- Mn5Fe4Si3 (space group P-3m1): DFT (r2SCAN) average volume per atom 11.3 Å³ per atom
- Cu4TiS4 (space group I-42m): HSEsol average volume per atom 17.6 Å³ per atom
- cubic Br₄S (space group No. 215): r2SCAN+D4 average volume per atom 34.5 Å³ per atom
- monoclinic C₂CdO₅ (space group No. 5): DFT (r2SCAN) average volume per atom 11.5 Å³ per atom
- orthorhombic K₂P₂Si (space group No. 72): DFT (PBE) average volume per atom 27.8 Å³ per atom
- Mg2Os4IrSi3 (space group R3m): DFT (r2SCAN) average volume per atom 13.2 Å³ per atom
- spinel MgO₄Rh₂: r2SCAN+rVV10 average volume per atom 11.1 Å³ per atom [measured: volume = 11.08 Å³/atom (diffraction)]
- monoclinic CaCoO₂ (space group No. 11): DFT (r2SCAN) average volume per atom 11.8 Å³ per atom
- HgHfF6 (space group P42/mcm): hybrid DFT (HSE06) average volume per atom 14.2 Å³ per atom
- orthorhombic AuLuTe₂ (space group No. 33): r2SCAN+rVV10 average volume per atom 28.6 Å³ per atom
- orthorhombic CaEuK₄Te₄ (space group No. 23): DFT (PBE) average volume per atom 45.3 Å³ per atom
- tetragonal CeFe₈Ni₄ (space group No. 139): DFT (r2SCAN) average volume per atom 13.0 Å³ per atom